Calculated properties

Task: estimate the LDA result for Fe2CoPd intermetallic [P4/mmm, tetragonal] (constrained to the Fe2CoNi lattice).
Answer: calculated VBM–CBM gap 0.00 eV

Q: What does HSE06@PBE give for ordered Hf0.25Zr0.75O2 [P-4m2, tetragonal] (-0.8% uniaxial deformation along [001])?
A: The calculated VBM–CBM gap is 6.10 eV.

Task: estimate the r2SCAN0 result for ordered Sc0.5Al0.5N [P4/mmm, tetragonal] (under biaxial strain of +2% in the (001) plane).
Answer: calculated VBM–CBM gap 2.95 eV

Q: What does revPBE give for HgZnSSe [Pmm2] (remark: doubtful: the gap is so narrow that the bands may be crossed or inverted)?
A: The calculated VBM–CBM gap is 0.14 eV.

Task: estimate the GFN1-xTB (tight binding) result for h-BN [P63/mmc].
Answer: calculated VBM–CBM gap 3.35 eV
In the lab, it shows a band gap of 6.4 eV (hexagonal, approximate).

Q: What does PBEsol give for FeGeSi [Fmmm, orthorhombic] (under biaxial strain of -1.5% in the (001) plane)?
A: The calculated VBM–CBM gap is 0.00 eV.

Q: What does HSE06@PBE give for Ge2CO2 [I-4m2, tetragonal]?
A: The calculated VBM–CBM gap is 2.75 eV.

Task: estimate the PBEsol result for BaHCl [P6_3/mmc, hexagonal].
Answer: calculated VBM–CBM gap 2.91 eV

Q: What does optB88-vdW give for BiGe2SbTe5 [P3m1, trigonal]?
A: The calculated VBM–CBM gap is 0.39 eV.

Task: estimate the GW (G0W0@PBE) result for tetragonal BaTiO3.
Answer: calculated VBM–CBM gap 3.27 eV
As measured, it has a band gap of 3.2 eV (undoped).

Q: What does PBEsol give for TaNbIr2 [P4/mmm] (-0.8% biaxial strain in the (001) plane)?
A: The calculated VBM–CBM gap is 0.00 eV.

Q: What does GW (G0W0@PBE) give for bromargyrite (AgBr)?
A: The calculated VBM–CBM gap is 1.75 eV.
When it is measured, the band gap is 2.7 eV (indirect).

Task: estimate the r2SCAN result for TiTaMo2 intermetallic [P4/mmm, tetragonal].
Answer: calculated VBM–CBM gap 0.00 eV

Q: What does PBEsol give for CSi9 [I-4, tetragonal] (shear strain of +1.5% between the [100] and [001] directions)?
A: The calculated VBM–CBM gap is 0.58 eV.

Task: estimate the revPBE result for RhCu2 intermetallic [I4/mmm, tetragonal] (constrained to the CoCu2 lattice).
Answer: calculated VBM–CBM gap 0.00 eV

Q: What does HSE06 give for ordered TiSe0.5Te1.5 [P3m1, trigonal] (constrained to the Mo2SeTe3 lattice)?
A: The calculated VBM–CBM gap is 0.00 eV.

Q: What does PW91 give for the platinum zinc germanide Pt3Zn3Ge2 [R3m, rhombohedral] (constrained to the Pt3Zn3Sn2 lattice)?
A: The calculated VBM–CBM gap is 0.00 eV.

Q: What does PBEsol give for ordered ZnS0.75Se0.25 [P3m1, trigonal]?
A: The calculated VBM–CBM gap is 1.58 eV.

Task: estimate the r2SCAN result for the tantalum niobium selenide TaNbSe5 [P1, triclinic].
Answer: calculated VBM–CBM gap 0.29 eV

Task: estimate the GW (G0W0@LDA) result for NaCl-type CsBr (biaxially strained by -4.5% in the (001) plane, cell otherwise fixed).
Answer: calculated VBM–CBM gap 6.66 eV
In experiments on unstrained CsBr (Pm-3m), the band gap is 7.3 eV.

Task: estimate the HSE06 result for Cd2Zn2SeTe3 [R3m].
Answer: calculated VBM–CBM gap 1.29 eV

Q: What does PBE0@PBE give for ordered In0.5Al0.5Sb [R3m, rhombohedral] (-3% uniaxial deformation along [0001], cell otherwise fixed)?
A: The calculated VBM–CBM gap is 1.54 eV.

Q: What does PBEsol give for the hafnium zirconium titanium nitride HfZr2Ti2N5 [R3m, rhombohedral] (under biaxial strain of +0.8% in the (0001) plane)?
A: The calculated VBM–CBM gap is 0.00 eV.

Task: estimate the r2SCAN result for Tl2SiBrI5 [I4mm, tetragonal].
Answer: calculated VBM–CBM gap 0.40 eV

Q: What does LDA give for Ga2CS [P3m1, trigonal] (under biaxial strain of +2% in the (0001) plane)?
A: The calculated VBM–CBM gap is 1.18 eV.

Q: What does PBE give for In3BP4 [P-43m] (at 1 GPa)?
A: The calculated VBM–CBM gap is 0.49 eV.

Task: estimate the GW (G0W0@PBE) result for the potassium strontium indium phosphide KSrIn3P4 [P-43m, cubic].
Answer: calculated VBM–CBM gap 0.67 eV

Task: estimate the HSE06 result for YF3 [R-3c].
Answer: calculated VBM–CBM gap 9.28 eV

Task: estimate the HSE06@PBE result for PbSnO2 [R3m] (-1.5% biaxial strain in the (0001) plane).
Answer: calculated VBM–CBM gap 1.74 eV

Q: What does PBE give for the scandium molybdenum aluminum carbide Sc2Mo4Al3C3 [Cmcm, orthorhombic] (under biaxial strain of -0.8% in the (001) plane)?
A: The calculated VBM–CBM gap is 0.00 eV.

Task: estimate the r2SCAN result for Mn2SbBi [P-6m2].
Answer: calculated VBM–CBM gap 0.00 eV

Task: estimate the HSE06 result for rock-salt CdS [Fm-3m, cubic] (geometry optimized from Pmmn).
Answer: calculated VBM–CBM gap 1.25 eV
Experiment gives CdS (P63mc) a band gap of 2.58 eV (at 1.3 K).